DFT results

K2ZnSn2Se6 (P4/ncc) / LAK / unit cell dimension a: 8.332 Å / unit-cell edge length c: 19.944 Å; vs lab value: a = 8.151, c = 19.57 Å (293 K, diffraction)
orthorhombic Dy2Ba3P4S16 (Pbcn, no. 60) / r2SCAN0 / unit cell dimension a: 19.248 Å / lattice parameter b: 10.335 Å / unit-cell edge length c: 12.678 Å; vs lab value: a = 19.112, b = 10.265, c = 12.602 Å (293 K, diffraction, on the paper's own axes)
NdAlO3 (R-3c) / r2SCAN0 / unit cell dimension a: 5.303 Å / unit-cell edge length c: 12.843 Å; vs lab value: a = 5.322, c = 12.916 Å
ureyite (CrNaSi2O6) / HSEsol / unit cell dimension a: 9.520 Å / lattice parameter b: 8.647 Å / unit-cell edge length c: 5.247 Å / lattice parameter β: 107.71 degrees; vs lab value: a = 9.579, b = 8.722, c = 5.267 Å (single crystal, 297 K, single-crystal X-ray diffraction, on the paper's own axes)
HfAu3 (Pmmn) / AM05 / unit cell dimension a: 4.774 Å / lattice parameter b: 5.985 Å / unit-cell edge length c: 4.886 Å
Mo2C (Pbcn) / BLYP / unit cell dimension a: 4.788 Å / lattice parameter b: 6.149 Å / unit-cell edge length c: 5.300 Å; vs lab value: a = 4.731 Å (powder XRD, on the paper's own axes)
cubic Pt2Gd (Fd-3m, no. 227) / revPBE / unit cell dimension a: 7.766 Å; vs lab value: a = 7.577 Å (C15 Cu2Mg type)
Mn3B4 (Immm) / LAK / unit cell dimension a: 2.959 Å / lattice parameter b: 3.088 Å / unit-cell edge length c: 13.019 Å; vs lab value: a = 2.96, b = 3.032, c = 12.86 Å (diffraction, on the paper's own axes)
rhombohedral PtTe (R-3m, no. 166) / SCAN / unit cell dimension a: 3.933 Å / unit-cell edge length c: 20.569 Å; vs lab value: a = 3.963, c = 19.98 Å (diffraction)
TiBr2 (P-3m1) / HSE06+D3 / unit cell dimension a: 3.792 Å / unit-cell edge length c: 6.088 Å; vs lab value: a = 3.629, c = 6.492 Å (CdI2 type)
chalcopyrite CdGeAs2 (I-42d, no. 122) / BLYP / unit cell dimension a: 6.171 Å / unit-cell edge length c: 11.775 Å; vs lab value: a = 5.943, c = 11.217 Å (tetragonal)
tetragonal TbB4 (P4/mbm, no. 127) / r2SCAN0 / unit cell dimension a: 7.090 Å / unit-cell edge length c: 4.015 Å; vs lab value: a = 7.12, c = 4.031 Å (ThB4 type, neutron powder diffraction)